{"compound": "GaInB₂N₄", "space_group": "Amm2", "system": "+1.2% uniaxial strain along [010]", "method": "r2SCAN+D3(BJ)-ATM", "remark": "without LO-TO splitting", "highest zone-center phonon [cm-1]": 943}
{"compound": "Mg₂CdSe₃", "space_group": "Immm", "method": "r²SCAN", "remark": "without LO-TO splitting", "highest zone-center phonon [cm-1]": 232}
{"compound": "Ga₃V", "space_group": "I4/mmm", "method": "SevenNet-0 (machine-learned potential)", "remark": "without LO-TO splitting", "highest zone-center phonon [cm-1]": 199}
{"compound": "Ti₂ZrLuP₂", "space_group": "I4mm", "system": "-1.5% biaxial strain in the (001) plane", "method": "GGA-PBEsol", "remark": "without LO-TO splitting", "highest zone-center phonon [cm-1]": 369}
{"compound": "B₃AlAsSb₃", "space_group": "R3m", "method": "GGA-PBEsol", "remark": "without LO-TO splitting", "highest zone-center phonon [cm-1]": 588}
{"compound": "Pb₂Sn₂S₂TeSe", "space_group": "Pm", "method": "DFT-LDA", "remark": "without LO-TO splitting", "highest zone-center phonon [cm-1]": 252}
{"compound": "AlLuIn₂S₆", "space_group": "R3", "method": "r²SCAN", "remark": "without LO-TO splitting", "highest zone-center phonon [cm-1]": 349}
{"compound": "CuNiSc", "space_group": "Imma", "method": "PET-OMat-S (machine-learned potential)", "remark": "without LO-TO splitting", "highest zone-center phonon [cm-1]": 312}
{"compound": "ZrSn2Se6", "space_group": "R-3", "system": "on the lattice of TiSn2Se6", "method": "r2SCAN+D3(BJ)", "remark": "doubtful: it relaxed to a cell whose proportions differ from the given one's by over 8%; without LO-TO splitting", "highest zone-center phonon [cm-1]": 259}
{"compound": "Zn₂AsBr", "space_group": "P-4m2", "method": "GGA-PBEsol", "remark": "without LO-TO splitting", "highest zone-center phonon [cm-1]": 291}
{"compound": "CuC4N3", "space_group": "Ima2", "method": "HSE06+D3", "remark": "without LO-TO splitting", "highest zone-center phonon [cm-1]": 2389}
{"compound": "InGeSb", "space_group": "Cm", "system": "on the lattice of InGeBi", "method": "GGA-PBEsol", "remark": "without LO-TO splitting", "highest zone-center phonon [cm-1]": 98}
{"compound": "iridium pernitride", "space_group": "P2₁/c", "system": "-1.5% uniaxial strain along [100]", "method": "GGA-PBEsol", "remark": "without LO-TO splitting", "highest zone-center phonon [cm-1]": 902}
{"compound": "AgAuZr₂", "space_group": "I4/mmm", "method": "PET-OMat-S (machine-learned potential)", "remark": "without LO-TO splitting", "highest zone-center phonon [cm-1]": 192}
{"compound": "TiAg₂BeS₄", "space_group": "I-42m", "method": "PET-OMat-S (machine-learned potential)", "remark": "without LO-TO splitting", "highest zone-center phonon [cm-1]": 466}
{"compound": "TlLiNa₂I₄", "space_group": "Cmmm", "system": "+0.5% biaxial strain in the (010) plane", "method": "GGA-PBEsol", "remark": "without LO-TO splitting", "highest zone-center phonon [cm-1]": 193}
{"compound": "Sn₂AgTe₃", "space_group": "Immm", "method": "DFT-LDA", "remark": "without LO-TO splitting", "highest zone-center phonon [cm-1]": 124}
{"compound": "Ga₂CuAgTe₃S", "space_group": "Cm", "system": "+3% biaxial strain in the (001) plane, other dimensions held", "method": "r²SCAN", "remark": "without LO-TO splitting", "highest zone-center phonon [cm-1]": 271}
{"compound": "Ca₂PF", "space_group": "Pmmn", "system": "+3% biaxial strain in the (001) plane", "method": "GGA-PBEsol", "remark": "without LO-TO splitting", "highest zone-center phonon [cm-1]": 318}
{"compound": "Al₂Pt₃PdZr₂", "space_group": "P3m1", "method": "EAM (force field)", "remark": "doubtful: it relaxed to a cell whose proportions differ from the given one's by over 8%; without LO-TO splitting", "highest zone-center phonon [cm-1]": 257}
{"compound": "MoWSiGe₃", "space_group": "Cm", "system": "-1% uniaxial strain along [100]", "method": "GGA-PBEsol", "remark": "without LO-TO splitting", "highest zone-center phonon [cm-1]": 355}
{"compound": "ZnPt₂Sc", "space_group": "I4/mmm", "system": "-2.25% uniaxial strain along [100], other dimensions held", "method": "GGA-PBEsol", "remark": "without LO-TO splitting", "highest zone-center phonon [cm-1]": 283}
{"compound": "Sn₂CaN₂", "space_group": "R-3m", "method": "rev-vdW-DF2", "remark": "without LO-TO splitting", "highest zone-center phonon [cm-1]": 531}
{"compound": "BaZrO3", "space_group": "I4/mcm", "system": "+3% biaxial strain in the (001) plane, other dimensions held", "method": "r²SCAN", "remark": "without LO-TO splitting", "highest zone-center phonon [cm-1]": 465, "experiment": "unstrained BaZrO3 (cubic perovskite, Pm-3m): highest zone-centre phonon = 520 cm⁻¹ (ceramic, IR spectroscopy)"}